DFT results

| Compound | Space group | System | Theory | Remark | Result | expt. |
|---|---|---|---|---|---|---|
| V₃FeCo₄ | I4/mmm | at 5 GPa | DFT-PBEsol | - | mean density of states in a window of roughly ±0.4 eV centred on EF 1.093 states/eV per atom; largest local magnetic moment (spin contribution) 1.094 Bohr magnetons | - |
| C18H10Cl2Bi2 | P21/c | - | HSE06+D3 | - | V/N 14.0 Å^3/atom | - |
| Pt₄Cu₃Ag₂ | Imm2 | - | PET-OMat-S (machine-learned potential) | - | Voigt–Reuss–Hill shear modulus 49.02 GPa; Young's modulus E in the Hill approximation 133.7 GPa; Poisson's ratio (Voigt–Reuss–Hill average) 0.364; speed of sound (longitudinal, polycrystalline) 3.950 km/s; vt (polycrystal) 1.826 km/s; Debye temperature derived from elastic moduli 248.9 K | - |
| cesium hexafluorosilicate | Fm-3m | - | GW (G0W0 from PBE) | - | calculated min. direct gap 11.03 eV | - |
| Fe7TlN2 | P4/mmm | - | N12-SX | - | magnetic moment 1.41 μB per atom | - |
| Hf2Ag2ZnF14 | C2/m | at 5 GPa | DFT-PBEsol | doubtful | directional harmonic mean hole mass ⟨1/mh*⟩⁻¹ 2.122 m_0 | - |
| ordered AlI₀.₅Br₀.₅ | C2/m | on the lattice of Ga2IBr | GW (G0W0 from PBEsol) | - | calculated bandgap energy 1.27 eV | - |
| ordered Sn₀.₅Si₀.₅N | Ima2 | at 5 GPa | evGW0@PBEsol | - | calculated min. direct gap 2.131 eV | - |
| TiAgPtAl | I-4m2 | - | SevenNet-0 (machine-learned potential) | - | ΔHf -0.61 eV/atom | - |
| Y₂Ni₂O₇ | Fd-3m | - | DFT-PBEsol | - | bulk modulus 204 GPa | - |
| MoCo₇ | P-6m2 | - | hybrid DFT (HSE06) | doubtful: it includes the strain energy of another functional's geometry | ΔHf 0.29 eV/atom | - |
| Sc₂BiSb | P3m1 | P3m1 order with 12% unlike pairs | DFT (r2SCAN) | - | calculated bandgap energy 0.00 eV | - |
| Pb₂CdSnS₄ | R3m | - | PET-MAD-S 1.6 (machine-learned potential) | - | Voigt–Reuss–Hill shear modulus 21.41 GPa; Young's modulus E in the Hill approximation 57.40 GPa; C11 82.24 GPa; C12 49.88 GPa; C13 46.83 GPa; C33 88.05 GPa | - |
| PdCu₄ | Immm | - | PET-OMAD-S (machine-learned potential) | - | ΔHf -0.06 eV/atom | - |
| CoPt2Ni8 | C2/m | -1% biaxial strain in the (010) plane | hybrid DFT (HSE06) | - | mean density of states in a window of roughly ±0.4 eV centred on EF 0.314 states/eV per atom; DOS spin polarization near EF -30.84 %; largest local magnetic moment (spin contribution) 2.149 Bohr magnetons | - |
| La₂MoO₆ | I-42m | - | WC | - | calculated bandgap energy 3.60 eV | band gap = 3.65 eV (powder, absorption edge from reflection spectrum) |
| NbW₂Mo₄ | C2/m | - | PET-MAD-S 1.6 (machine-learned potential) | - | ΔHf -0.03 eV/atom | - |
| SnSc₆Te₁₀ | R-3m | +1.5% biaxial strain in the (0001) plane | r²SCAN+D3(BJ) | - | calculated min. direct gap 0.813 eV | - |
| Y₂ScTiO₆ | R-3 | - | mBJ | - | electron effective mass 1.95 m_0 | - |
| cobalt metagermanate | R32 | spins alternating (10-10) planes | DFT-PBEsol | - | V/N 9.6 Å^3/atom | CoGeO3 (C2/c): volume = 11.11 Å³/atom (diffraction) |
| Ta₅Ru | Cmmm | +3% shear strain between [010] and [100] | DFT (LDA) | - | mean density of states in a window of roughly ±0.2 eV centred on EF 0.738 states/eV per atom | - |
| Nb₂Co₃Al | P4/mmm | - | vdW-DF-C09 | doubtful: it includes the strain energy of another functional's geometry | ΔHf -0.28 eV/atom | - |
| HfMo₂Se₈ | P-3m1 | - | rVV10 | doubtful: the gap is so narrow that the bands may be inverted | electron effective mass 0.58 m_0 | - |
| Mn6S3SeTe2 | Cm | - | PET-OMat-S (machine-learned potential) | - | Voigt–Reuss–Hill shear modulus 11.99 GPa; Young's modulus E in the Hill approximation 32.65 GPa; Poisson's ratio (Voigt–Reuss–Hill average) 0.361; speed of sound (longitudinal, polycrystalline) 3.682 km/s; vt (polycrystal) 1.716 km/s; Debye temperature derived from elastic moduli 194.6 K | - |
| BaCdO₂ | P4/nmm | - | hybrid DFT (HSE06) | - | calculated bandgap energy 2.28 eV | - |
| Fe₃Pt₂PdNi₆ | Pmm2 | at 5 GPa | r²SCAN-L | - | mean density of states in a window of roughly ±0.4 eV centred on EF 0.812 states/eV per atom; DOS spin polarization near EF -61.45 %; largest local magnetic moment (spin contribution) 3.070 Bohr magnetons | - |
| FePt₃ | I4/mmm | - | DFT (LDA) | not the ground state | mean density of states in a window of roughly ±0.4 eV centred on EF 1.232 states/eV per atom; largest local magnetic moment (spin contribution) 2.965 Bohr magnetons; magnetocrystalline anisotropy energy (MAE, easy axis positive) 0.410 meV atom⁻¹; E_MCA/V (easy axis positive) 4.695 MJ/m³; orbital magnetic moment of the most magnetic element 0.092 Bohr magnetons | FePt3 (Pm-3m): ordered moment = 3.3 μB (for Fe, neutron diffraction); FePt3 (chemically disordered, Fm-3m): magnetic anisotropy constant = 0.006 MJ/m³ (film, uniaxial Ku, disordered by ion irradiation) |
| V₂MoO₈ | Cmm2 | - | DFT (r2SCAN) | - | directional harmonic mean hole mass ⟨1/mh*⟩⁻¹ 1.941 m_0 | - |
| CoNi₅Cu₄ | P4/mmm | -2.4% uniaxial strain along [100], other dimensions held | CHGNet 0.3.0 (machine-learned potential) | - | energy relative to the unstrained structure 5.929 meV atom⁻¹; uniaxial stress σ (positive in tension) -7.231 GPa | - |
| Sr2NiO4 | Fd-3m | - | PBEsol+U | - | largest local magnetic moment (spin contribution) 2.051 Bohr magnetons | - |
| ordered Mg₀.₅Cd₀.₅CuTe₂ | I-4m2 | - | BEEF-vdW | doubtful: it includes the strain energy of another functional's geometry | ΔHf -0.16 eV/atom | - |
| TiNAt | Pmmn | - | PET-MAD-S 1.6+D3(BJ) (machine-learned potential) | - | softest optical mode frequency at q = 0 (negative if unstable) 36.87 1/cm | - |